Simulation summary

We ran r²SCAN+U on a (112̄0) slab of Y₄Ni₃ZrO₁₄ (yttrium nickel zirconium oxide) (R3̄m) (NSP calculation) and found that its work function φ is 4.82 eV.
We ran DFT-HSE06 on Pb₂TeI₂ (R3̄m) and found that its smallest HSE06 direct gap between the first and second conduction bands near the band edge (up to 5 eV) is 1.22 eV and its HSE06 max(⟨me*⟩, ⟨mh*⟩) is 0.34 mₑ.
When TlTaWO6 (Ima2) is calculated with DFT-r2SCAN, the theoretical density is 7.82 g/cm^3, the energy relative to the most stable decomposition products is -27 meV per atom and the cohesion energy is 6.35 eV atom⁻¹.
We ran r²SCAN, for the best-conducting or the mean polarisation on intermetallic MnPtAl (P6₃/mmc) (remark: above a zero of ε1 at 3.80 eV that is too damped to count) and found that its lowest plasmon energy for the electric field along the most conductive direction or averaged over directions is 17.78 eV.
When CaB₂O₄ (calcium metaborate) (Pbcn) is calculated with HSE06, on the structure from r²SCAN, of the electrons alone, at long wavelengths, the HSE06 birefringence is 0.130 and the n (HSE06) is 1.627.
We ran r²SCAN+rVV10 on Dy₄Mg₂HfZrO₁₂ (P1̄) (remark: 4f moments left out) and found that its magnetization M is 0.00 μB per atom.
We ran Kwant, on bands from HSE06 with spin-orbit coupling on Cd₂GeSiAs₄ (I4̄) (donors: 10, acceptors: 10, bias: 0.3) and found that its reverse tunneling current at VR = 0.3 V is 6.5 log₁₀ of A/cm², its zero-bias tunnelling resistance-area product R0A is -6.7 log₁₀ of Ω cm² and its J_peak (forward tunnelling) is 5.6 log₁₀ of A/cm².
When a (100) slab of ZnSb₂ (zinc antimonide) (P4₃2₁2) is calculated with r²SCAN+rVV10, the ionisation energy is 4.74 eV.
We ran r²SCAN, on the structure from HSEsol on LaSc₃C₃ (lanthanum scandium carbide) (R3c) and found that its optical relative permittivity at the r²SCAN level is 17.76.
We ran DFT-r2SCAN on a (111) slab of antiperovskite tetrairon nitride and found that its surface energy is 2.11 J m-2.
We ran r²SCAN+U on InMoO₃ (indium molybdenum oxide) (R3c) (remark: the magnetic order is undecided) and found that its magnetization M is 0.60 μB per atom.
We ran DFT-r2SCAN on PaRuGe (protactinium ruthenium germanide) (Pnma) and found that its enthalpy of formation is -0.69 eV atom⁻¹.
We ran DFT-r2SCAN on VOF₃ (vanadium(V) oxyfluoride) (P4̄2₁m) and found that its average volume per atom is 13.2 A^3/atom. Experiment gives VOF3 (P21/c) a volume of 13.02 Å³/atom (183 K, diffraction).
When K2Na2ScIn3O8 (R-3m) (wavelength: 248, thickness: 2000, diameter: 50, bias: 3, gap: HSE06, bands: semilocal) is calculated with a photodiode's simulation (drift-diffusion, with HSE06's gap and AMSET on r²SCAN's bands), the photodetector bandwidth is 6.43 GHz, the photodiode quantum efficiency (QE) at 248 nm is 100 %, the bandwidth-efficiency product is 6.43 GHz and the saturation photocurrent per unit area is 482.0 A/cm².
When Ti₆V₄Fe₁₉Si₁₁ (titanium vanadium iron silicide) (P4̄) is calculated with DFT-r2SCAN, the theoretical density is 6.77 g/cm^3, the energy relative to the most stable decomposition products is 76 meV per atom, the cohesion energy is 5.06 eV atom⁻¹ and the DOS at EF is 0.33 per eV per atom.
When KBiNb₄O₄F₁₆ (Pnn2) is calculated with r²SCANh, the theoretical band gap is 5.75 eV.
We ran DFT-r2SCAN on a (022̄1) slab of intermetallic TaNb₆Al (R3̄m) and found that its surface energy is 2.45 J m-2.
We ran r²SCAN with independent particles and HSE06's gap, at 589 nm on RbTeO₃ (I4mm) (gap: HSE06, wavelength: 589, thickness: 500) and found that its sub-direct-gap refractive index n(589 nm) is 2.54 and its birefringence Δn at 589 nm for a photon energy below the direct gap is 0.902.
When SrSe₃ (strontium selenide) (Aea2) is calculated with r²SCAN+rVV10, the theoretical density is 4.76 g/cm^3, the energy relative to the most stable decomposition products is 53 meV per atom and the cohesion energy is 3.65 eV atom⁻¹.
We ran DFT-r2SCAN on SmEr₉Bi₂Pt₂Sn₇Ge₃O₄₂ (P3̄m1) and found that its modulus of rigidity is 105 GPa and its modulus of elasticity is 268 GPa.
We ran DFT (LDA) on Zr₄Ti₅As₂ (zirconium titanium arsenide) (Pbam) and found that its theoretical density is 6.46 g/cm^3, its energy relative to the most stable decomposition products is 48 meV per atom and its DOS at EF is 1.20 per eV per atom.
We ran DFT-r2SCAN on Na₁₂Sr₄Cd₄GeTe₁₂ (I23) and found that its theoretical band gap is 1.53 eV.
When MnTcO₃ (manganese technetium oxide) (Pnma) is calculated with r²SCAN+U, the bulk elastic modulus is 203 GPa.
We ran r²SCAN+rVV10 on CrVO₂(OH)₂ (Pmn2₁) and found that its highest magnetic moment on any atom is 2.43 μB, its Js is 0.88 T and its energy advantage of parallel spin alignment over the best alternative arrangement is 3 meV per magnetic atom.
We ran DFT-PBEsol on InBi (indium bismuthide) (P6̄m2) and found that its theoretical density is 8.57 g/cm^3, its energy relative to the most stable decomposition products is 101 meV per atom and its DOS at EF is 0.54 per eV per atom.
When a (0001) slab of Rb₂PtF₆ (rubidium hexafluoroplatinate(IV)) (P3̄m1) is calculated with DFT-r2SCAN, the surface energy is 0.15 J m-2.
When PbHf₃O₈ (lead hafnium oxide) (P2) is calculated with a calculation of effective masses (r²SCAN on HSE06's structure, without spin-orbit coupling), the abs(Ec↑ − Ec↓) is 0.00 eV, the interband spacing to the next-higher band at the electron band edge is 2.87 eV, the smallest energy separation to the next band among states near the valence band maximum is 0.01 eV, the minimum eigenvalue of the hole effective-mass tensor is 3.12 mₑ, the hole effective mass in the heaviest direction is 6.48 mₑ and the energy separation between the VBM and the opposite-spin valence band edge is 0.00 eV.
We ran PBEsol, with HSE06's band energies on InGa₃N₄ (indium gallium nitride) (P6₃mc) and found that its acoustic phonon contribution to electron resistivity (to the nearest 5%) is 15 %, its electron momentum relaxation time is 190 fs, its μe (best axis, full e–ph matrix elements) is 1900 cm²/Vs, its thermopower magnitude at an electron density of 10¹⁸ cm⁻³ from the same model is 230 μV K⁻¹, its electron density-of-states effective mass (HSE06) is 0.17 mₑ and its μn in the basal plane of a hexagonal, trigonal or tetragonal structure is 1900 cm²/Vs.
When La₃SbO₃ (Pnma) is calculated with DFT-r2SCAN, the bulk elastic modulus is 87 GPa.
When V3Cr3Al2 (Ia-3d) is calculated with DFT-r2SCAN, the modulus of rigidity is 80 GPa and the modulus of elasticity is 190 GPa.
When Cu2Sc2Ge4O13 (P21/m) is calculated with r²SCAN+U, the magnetization M is 0.00 μB per atom.
When Sr₂MgSbO₆ (Fm3̄m) is calculated with DFT-r2SCAN (remark: the magnetic order is undecided), the magnetization M is 0.10 μB per atom.